Formula  Space group  System  Functional  Remark  Volume per atom [A^3/atom]  observed
cubic V6NiGa  Pm-3, cubic  -  SevenNet-0 (machine-learned potential)  -  13.4  -
rhombohedral Fe3Ni  R-3m, rhombohedral  -  MS0  -  11.3  -
tetragonal MgMn2Pt9  P4/mmm, tetragonal  -  HISS  doubtful  15.0  -
cubic Ba2BiTaO6  Fm-3m  at 5 GPa  GGA-PBEsol  -  15.2  -
Ac2S2Te  P-3m1  -  r²SCAN  -  33.6  -
trigonal Ti5Mo4  P-3m1, trigonal  +1.2% isotropic strain within the (10-10) plane  HSE03  -  16.2  -
trigonal Ta2TiSi3C6  P3m1, trigonal  -  PET-OMat-S (machine-learned potential)  -  12.2  -
SnS  P21/m  -  HSE  -  24.8  SnS (Pnma): volume = 24.31 Å³/atom (diffraction)
tetragonal ordered In0.6Ga0.4P  P4/mmm, tetragonal  -  GGA-PBEsol  -  20.3  -
orthorhombic Co3Pt5  Cmmm, orthorhombic  ferromagnetic (100) planes stacked antiferromagnetically  GGA-PBEsol  -  13.5  -
Cr2B3  Cmcm  -  r²SCAN+rVV10  -  7.7  volume = 8.10 Å³/atom (diffraction)
orthorhombic Cd4OS3  Pmn21, orthorhombic  ε_[100] = +1.5%, uniaxial  GGA-PBEsol  -  22.4  -
hexagonal TiFeSb  P63mc, hexagonal  -  SCAN+rVV10  doubtful  16.7  -
orthorhombic TaSe2 (tantalum(IV) selenide)  Fmm2, orthorhombic  -  optB88-vdW  -  23.2  TaSe2 (P63/mmc): volume = 21.75 Å³/atom (diffraction)
tetragonal CaLaZn  I4mm, tetragonal  ε_[100] = -0.8%, uniaxial  r²SCAN  -  30.6  -
B2 iron monoaluminide  -  -  r²SCAN  doubtful: the cell's symmetry or starting geometry may have kept it from a lower structure  12.6  volume = 12.32 Å³/atom (diffraction)
monoclinic Sn3Br8  P21/c, monoclinic  -  LDA  -  29.1  -
rhombohedral Co3Cu3C2  R32, rhombohedral  -  GGA-PBEsol  -  9.9  -
monoclinic In2Ga2STe5  Cm, monoclinic  +4.5% isotropic strain within the (100) plane  r²SCAN  -  35.5  -
rhombohedral Mg2Zn3S3Te2  R3m, rhombohedral  -  r²SCAN  -  24.4  -
pyrite-type SiN2  -  -2.4% isotropic strain within the (001) plane  GGA-PBEsol  -  7.0  -
monoclinic C30H18  C2/c, monoclinic  P = 6 GPa  HSE06+D3  -  8.2  C30H18 (C2/c) at ambient pressure: volume = 10.65 Å³/atom (296 K, diffraction)
triclinic ordered Ga0.375Al0.625N  P1, triclinic  P1 chemical order, 50% hetero-pairs  GGA-PBEsol  -  10.8  -
tetragonal BaCa2NP  P4/mmm, tetragonal  P = 6 GPa  HSE12s  -  22.5  -